DFT results

## tetragonal boron arsenide (space group P4_2/mnm)
SevenNet-l3i5 (machine-learned potential) results
atomic volume: 14 Å³ per atom
observed: BAs (F-43m): volume = 13.63 Å³/atom (diffraction)

## L12 VRh3
vdW-DF-C09 results
atomic volume: 13 Å³ per atom
observed: volume = 13.55 Å³/atom (diffraction)

## trigonal In3Au2Co2Sb3 (space group P3m1)
optPBE-vdW results
atomic volume: 22 Å³ per atom

## MgAu2Ga (space group Fm-3m), +1.6% biaxial strain in the (001) plane
mBEEF results
atomic volume: 16 Å³ per atom
observed: unstrained MgAu2Ga (P63/mmc): volume = 17.91 Å³/atom (297 K, diffraction)